DFT results

DFT-PBEsol gives InAlAsSb (space group Pmm2, orthorhombic) (under 2 GPa pressure) a volume of 22.0 Å³ per atom.
DFT (LDA) gives rubidium bismuth fluoride (RbBiF₄) (space group R3̄m, rhombohedral) a hole mass (harmonic mean over directions) of 2.748 m_e, a shear modulus (Hill average) of 24.17 GPa, a Young's modulus (Hill average) of 64.17 GPa, an elastic constant C11 of 108.3 GPa and an elastic constant C12 of 57.02 GPa.
DFT-PBE gives cubic PbHfO3 (space group Pm-3m) a formation energy of -2.56 eV per atom.
DFT-r2SCAN predicts that Rb2Ni3S4 (space group Fmmm) has a lattice constant a of 5.864 Å, a lattice constant b of 9.935 Å, a lattice constant c of 13.79 Å, a density of 3.929 g/cm³ and a mean distance to the nearest neighbour of 2.465 Å. In experiments on it, a = 5.862, b = 9.937, c = 13.758 Å (on the paper's own axes).
DFT-PBE gives molybdenum chromium oxide (MoCrO₄) (space group Cmm2, orthorhombic) a lattice constant a of 6.548 Å, a lattice constant b of 6.745 Å, a lattice constant c of 2.866 Å, a density of 5.560 g/cm³, a mean distance to the nearest neighbour of 1.947 Å and a shortest distance from O to its first shell of neighbours of 1.930 Å.
DFT (LDA) predicts that HfMoN2 (space group P-3m1) has an elastic constant C33 of 781.8 GPa, an elastic constant C44 of 260.8 GPa, a Poisson's ratio (Hill average) of 0.233, a longitudinal speed of sound in a polycrystal of 7.173 km/s, a transverse speed of sound in a polycrystal of 4.232 km/s and an elastic Debye temperature of 637.5 K.
SCAN predicts that vanadium iron sulfide (V₄FeS₈) (space group F4̄3m, cubic) has a net magnetic moment of 0.77 μB per atom.
DFT-PBEsol predicts that silver tantalum niobium oxide (Ag₂TaNbO₆) (space group R3, rhombohedral) has a mean electron effective mass of 0.83 electron masses.
DFT-HSE06 predicts that ordered Sc₀.₅In₀.₅N (space group R3̄m, rhombohedral) ((0001) plane strained biaxially by +2.4%) has a calculated smallest direct gap of 3.303 eV.
DFT-PBE predicts that wurtzite InSb (uniaxially strained by +0.8% along [11̄00]) (remark: without LO-TO splitting) has a highest zone-center phonon frequency of 166 cm⁻¹. In the lab, unstrained InSb (zincblende, F-43m) shows a highest zone-centre phonon of 179.6 cm⁻¹ (300 K, polarized micro-Raman).
DFT-PBEsol gives titanium copper zinc silicide (Ti₂CuZnSi₄) (space group P4̄m2, tetragonal) ((110) plane strained biaxially by +3.6%) a strain normal to the (110) plane of -1.250 %.
DFT-PBEsol predicts that the Be-Sn compound Be₃Sn (space group P6̄m2, hexagonal) has a volume of 14.1 Å³ per atom.
PET-OMAD-S (machine-learned potential) predicts that tungsten molybdenum oxide (W₂MoO₉) (space group Cmmm, orthorhombic) ((001) plane strained biaxially by +2%) has an energy relative to the unstrained cell of 15.92 meV/atom and a mean in-plane stress, positive in tension of 8.209 GPa.
PET-OMat-S (machine-learned potential) gives Al7N2P3As2 (space group Imm2) an elastic Debye temperature of 521.3 K.
DFT-r2SCAN gives a sheet of Ga3TeSeS (+1.5% biaxial strain in its plane) an ionization potential of 5.84 eV.
MACE-MPA-0 (machine-learned potential) predicts that ordered Hg₀.₈Zn₀.₂S (space group R3m, rhombohedral) ((101̄0) plane strained biaxially by -1.6%) has an energy relative to the unstrained cell of 3.054 meV/atom and a mean in-plane stress, positive in tension of -1.188 GPa.
DFT-PBEsol gives cassiterite (SnO₂) (under 6 GPa pressure) a volume of 12.2 Å³ per atom. As measured, SnO2 (P42/mnm) at ambient pressure has a volume of 11.91 Å³/atom (diffraction).
HSE06@PBE predicts that Al₈P₂As₃Sb₃ (space group P3m1, trigonal) (uniaxially strained by -1.2% along [0001]) has a calculated band gap of 0.79 eV.
DFT-PBE predicts that scandium tantalum niobium nitride (Sc₂TaNbN₄) (space group P3m1, trigonal) ((112̄0) plane strained biaxially by +2.4%, remaining dimensions unchanged) has a mean distance to the nearest neighbour of 2.231 Å, a shortest distance from Sc to its first shell of neighbours of 2.219 Å and a longest distance from Sc to its first shell of neighbours of 2.325 Å.
PBE+D3(BJ) predicts that antifluorite Li₂O has a lowest optical phonon at the zone centre (negative if imaginary) of 479.4 cm⁻¹.
DFT-PBE gives ordered Hf₀.₅Ti₀.₅S₂ (space group P4̄m2, tetragonal) a calculated band gap of 0.28 eV.
DFT-PBEsol gives Cd2HfZrO6 (space group Fm-3m) (remark: doubtful) a density of states within about 0.2 eV of the Fermi level of 0.069 states/eV per atom.
DFT-PBEsol gives ZnAl2 (space group I4/mmm) (at 4 GPa) a density of states within about 0.2 eV of the Fermi level of 0.355 states/eV per atom and a mean Fermi velocity of 12.78 10⁵ m/s.
revPBE gives NiPt (space group P3m1) (no spin) a volume of 13.8 Å³ per atom.
PET-OMat-S (machine-learned potential) gives zirconium nitride (ZrN) (space group F4̄3m, cubic) a volume of 15.4 Å³ per atom. When ZrN (Fm-3m) is measured, the volume is 11.99 Å³/atom (diffraction).
DFT-PBEsol gives stannite Cu₂CdSnSe₄ (space group I4̄2m, tetragonal) a formation energy of -0.34 eV per atom.
PET-OMAD-S (machine-learned potential) gives TiMn2 (space group P63/mmc) (+1.5% uniaxial strain along [1-100]) a volume of 12.2 Å³ per atom. As measured, unstrained TiMn2 (P63/mmc) has a volume of 13.27 Å³/atom (diffraction).
PET-OMat-S (machine-learned potential) gives ordered Mo₃Ga₀.₅Al₀.₅ (space group Pm3̄, cubic) a formation energy of -0.18 eV per atom.
DFT-PBE gives tungsten sulfide (WS₃) (space group P6/mmm, hexagonal) a lattice constant a of 9.104 Å, a lattice constant c of 4.679 Å, a density of 4.154 g/cm³, a mean distance to the nearest neighbour of 2.345 Å and a shortest distance from W to another atom of 2.339 Å.
revPBE+D3(BJ) gives K₄OI₂ (space group I4/mmm, tetragonal) ((100) plane strained biaxially by +2%) a calculated band gap of 1.37 eV.
GW (G0W0 from LDA) predicts that WMoS₃Se (space group P3m1, trigonal) (remark: doubtful) has a calculated band gap of 1.29 eV.
DFT-r2SCAN gives Na₂GeO₃ (space group Cmc2₁, orthorhombic) ((001) plane strained biaxially by -1.5%) a longest distance from Ge to its first shell of neighbours of 1.825 Å and a strain normal to the (001) plane of 1.503 %.